Simulation summary

According to r2SCAN meta-GGA, the (001) surface plane of ZnSi2O5 (space group No. 63) (slab thickness = 14.6 Å) has a calculated band gap of 3.77 eV.
At the rVV10 level, a sheet of VMoNbS6 (space group No. 8) (2-layer-thick film) shows a calculated band gap of 0.00 eV.
At the DFT-LDA level, Ag2HgSnS3Te (space group No. 8) shows a calculated band gap of 0.00 eV.
At the WC level, a (010) film of BeZnS2 (thickness ≈ 12 Å, indexed as {10-10} in the underlying hexagonal cell, Te substituted for the outermost S) shows a calculated band gap of 1.25 eV.
At the DFT (PBEsol) level, Zr4TiO5 (space group No. 12) shows a calculated band gap of 0.00 eV.
At the vdW-DF3-opt1 level, Zr2Ta3Si4 (space group No. 14) shows a calculated band gap of 0.00 eV.
According to DFT-LDA, YScGa2O6 (space group No. 147) has a calculated band gap of 2.88 eV.
According to GW (G0W0 from r2SCAN), the (010) surface plane of YCuO3 (space group No. 57) (slab thickness = 6.1 Å) has a calculated band gap of 2.62 eV.
According to r2SCAN+D3(BJ), the (010) surface plane of MgZn3O4 (space group No. 11) (slab thickness = 4.5 Å) (remark: doubtful: the gap is so narrow that the bands may be crossed or inverted) has a calculated band gap of 0.06 eV. Measurements on Mg0.25Zn0.75O (alloy, wurtzite, P63mc) find a band gap of 3.8 eV (film, 300 K, optical absorption).
At the HSE06 hybrid DFT level, GaGe2Sb (space group No. 122) (remark: doubtful) shows a calculated band gap of 0.26 eV.
According to HSE06 hybrid DFT, the (001) surface plane of Sr2SnS3 (space group No. 15) (slab thickness = 7.9 Å) has a calculated band gap of 2.73 eV.
At the rVV10 level, a sheet of NiNb2S6 (space group C2/m) (2 layers) shows a calculated band gap of 0.00 eV.
At the r2SCAN meta-GGA level, the (100) surface of Ta2PtPd4 (space group C2/m) (13.3 Å film) shows a calculated band gap of 0.00 eV.
According to DFT (PBEsol), RbK2TiCl6 (space group No. 148) (remark: doubtful: the gap is so narrow that the bands may be crossed or inverted) has a calculated band gap of 0.06 eV.
According to DFT-LDA, a sheet of ZrSn3Se8 (space group No. 10) (2-layer-thick film) (remark: doubtful: the gap is so narrow that the bands may be crossed or inverted) has a calculated band gap of 0.14 eV.
At the r2SCAN meta-GGA level, the (100) surface plane of Co2Ge3O8 (space group No. 12) (slab thickness = 14.3 Å) (remark: doubtful: the cells may be in different spin or electronic states, so their differences needn't come from the stated change) shows a calculated band gap of 0.96 eV.
At the HSEsol level, the (0001) surface of Ni3Au2In2 (space group R-3m) (13.3 Å film) shows a calculated band gap of 0.00 eV.
At the BEEF-vdW level, the (001) surface plane of MgRuO4 (space group No. 13) (slab thickness = 5.0 Å) shows a calculated band gap of 0.00 eV.
At the r2SCAN meta-GGA level, the (001) surface plane of Mg5In2Sn2 (space group No. 12) (slab thickness = 18.5 Å) shows a calculated band gap of 0.00 eV.
At the DFT (PBEsol) level, the (001) surface plane of KTcO3 (space group No. 11) (slab thickness = 6.5 Å) shows a calculated band gap of 1.01 eV.
According to DFT (PBEsol), the (010) surface of Pb4SnSe2Te3 (space group Cm) (6.7 Å film) has a calculated band gap of 0.37 eV.
At the M06-SX level, SrCaIn2Al2Te8 (space group No. 89) shows a calculated band gap of 1.63 eV.
At the optPBE-vdW level, the (100) surface of BaCaPt (space group P4/nmm) (11.8 Å film) shows a calculated band gap of 0.00 eV.
At the OFR2 level, CaSn2Se3 (space group No. 12) shows a calculated band gap of 0.56 eV.